With r2SCAN+rVV10, we obtain for orthorhombic ordered Sn0.5Si0.5C (space group Pna21) a volume of 12.8 Å^3/atom.

Calculations on Sr2MgWO6 (space group C2/m) with r2SCAN yield a volume of 12.4 Å^3/atom.

Experimentally, Al2SiO5 (P-1) has a volume of 9.14 Å³/atom (diffraction). With r2SCAN, we obtain for Al2SiO5 (space group I41/amd) a volume of 9.9 Å^3/atom.

In the lab, SrCu(TeO3)2 (P4132) shows a volume of 16.17 Å³/atom (diffraction). With r2SCAN+U, we obtain for monoclinic SrCu(TeO3)2 (space group C2/c) a volume of 16.6 Å^3/atom.

With r2SCAN, we obtain for HfRh3B (space group Pm-3m) a volume of 13.8 Å^3/atom.

Measurements on CaGe2O5 (P-1) find a volume of 11.35 Å³/atom (diffraction). Calculations on triclinic CaGe2O5 with r2SCANh yield a volume of 11.3 Å^3/atom.

Calculations on Al2SiSe (space group I-42d) with HSE06+D3 yield a volume of 22.6 Å^3/atom.

Calculations on hexagonal BaRh (space group P63/mmc) with rev-vdW-DF2 yield a volume of 34.0 Å^3/atom.

Calculations on tetragonal PrSbTe (space group P4/nmm) with PBEsol yield a volume of 29.3 Å^3/atom.

Measurements on SrAg2 (Imma) find a volume of 25.57 Å³/atom (diffraction). With revTPSS, we obtain for orthorhombic SrAg2 (space group Imma) a volume of 24.9 Å^3/atom.

Measurements on Sb (R-3m) find a volume of 30.14 Å³/atom (diffraction). With r2SCAN+rVV10, we obtain for bcc Sb a volume of 26.5 Å^3/atom.

Calculations on cubic CoScTe (space group F-43m) with r2SCAN yield a volume of 18.2 Å^3/atom.